First-principles data

We ran PET-MAD-S 1.6 (machine-learned potential) on ZrMoN2 (space group No. 166) and found that its bulk modulus B is 248 GPa.
We ran PET-MAD-S 1.6 (machine-learned potential) on LaNbSi2 (space group Pmn21) and found that its bulk modulus B is 103 GPa.
We ran PBEsol on L10 PdFe and found that its bulk modulus B is 197 GPa.
As measured, WO3 (P21/c) has a bulk modulus of 27 GPa. When WO3 (space group No. 221) is calculated with PBEsol, the bulk modulus B is 247 GPa.
When Ag3Cu3Ga2 (space group P-6m2) is calculated with MACE-MPA-0 (machine-learned potential), the bulk modulus B is 98 GPa.
When SrCuSb (space group No. 216) is calculated with PBE+D3 (remark: doubtful), the bulk modulus B is 56 GPa.
When L12 YIn3 is calculated with PET-OMat-S (machine-learned potential), the bulk modulus B is 50 GPa.
Measurements on BaSe (Fm-3m) find a bulk modulus of 39.6 GPa (298 K, isothermal). When NaCl-type BaSe is calculated with PBEsol, the bulk modulus B is 40 GPa.
When Sr2TiNbS6 (space group No. 123) is calculated with SevenNet-0 (machine-learned potential), the bulk modulus B is 61 GPa.
We ran PET-OMat-S (machine-learned potential) on Cd5S3Se2 (space group I-4m2) and found that its bulk modulus B is 50 GPa.
We ran PET-OMat-S (machine-learned potential) on In4Ga3Sb6As (space group No. 160) and found that its bulk modulus B is 40 GPa.
We ran MACE-MPA-0 (machine-learned potential) on Li2CoTiO4 (space group No. 2) and found that its bulk modulus B is 126 GPa.
We ran PET-OMat-S (machine-learned potential) on MnFePdNi9 (space group No. 38) and found that its bulk modulus B is 182 GPa.
When Ta4WTiC6 (space group P3m1) is calculated with PET-OMAD-S (machine-learned potential), the bulk modulus B is 300 GPa.
As measured, GaAs (cubic, F-43m) has a bulk modulus of 75 GPa. We ran PBE on WZ GaAs and found that its bulk modulus B is 60 GPa.
We ran WC on BaSrHf2O6 (space group Fm-3m) and found that its bulk modulus B is 176 GPa.
When ordered Ga0.5Al0.5Sb0.25As0.75 (space group No. 8) is calculated with PET-OMat-S (machine-learned potential), the bulk modulus B is 58 GPa.
We ran PBEsol on KTlIn2C2 (space group No. 187) and found that its bulk modulus B is 52 GPa.
When ScInO3 (space group No. 8) is calculated with SevenNet-l3i5 (machine-learned potential), the bulk modulus B is 133 GPa.
We ran SevenNet-0 (machine-learned potential) on In2Ga3Al3N8 (space group Cm) and found that its bulk modulus B is 174 GPa.
We ran SevenNet-l3i5 (machine-learned potential) on FeB-type ZrSi and found that its bulk modulus B is 134 GPa.
When MgAlSe2I (space group No. 10) is calculated with PET-MAD-S 1.6 (machine-learned potential), the bulk modulus B is 34 GPa.
When HfVTaN3 (space group No. 156) is calculated with PET-OMat-S (machine-learned potential), the bulk modulus B is 258 GPa.
When Zr3GeO8 (space group No. 65) (in the unit cell of Sn3GeO8) is calculated with PBE, the bulk modulus B is 225 GPa.
As measured, unstrained CrB2 (P6/mmm) has a bulk modulus of 228 GPa. When CrB2 (space group P63/mmc) (on the lattice of WB2) is calculated with r2SCAN+rVV10, the bulk modulus B is 139 GPa.
When TiTaRu2Si4 (space group No. 10) is calculated with PET-OMat-S (machine-learned potential), the bulk modulus B is 174 GPa.
Experimentally, MnTe (P63/mmc) has a bulk modulus of 54 GPa. We ran PBEsol on MnTe (space group No. 225) and found that its bulk modulus B is 54 GPa.
We ran PBE on Mg2ZnSTe2 (space group P3m1) and found that its bulk modulus B is 39 GPa.
When ZrVN2 (space group P4/mmm) is calculated with PBE (remark: not the ground state), the bulk modulus B is 231 GPa.
When In2Te5 (space group I4/m) is calculated with PET-OMat-S+D3(BJ) (machine-learned potential), the bulk modulus B is 24 GPa.
When Mg2SbBr (space group R3m) is calculated with SevenNet-0+D3(BJ) (machine-learned potential) (remark: doubtful: it relaxed to a cell whose proportions differ from the given one's by over 8%), the bulk modulus B is 29 GPa.
We ran SevenNet-0 (machine-learned potential) on Pb6S5Se (space group P2/m) and found that its bulk modulus B is 48 GPa.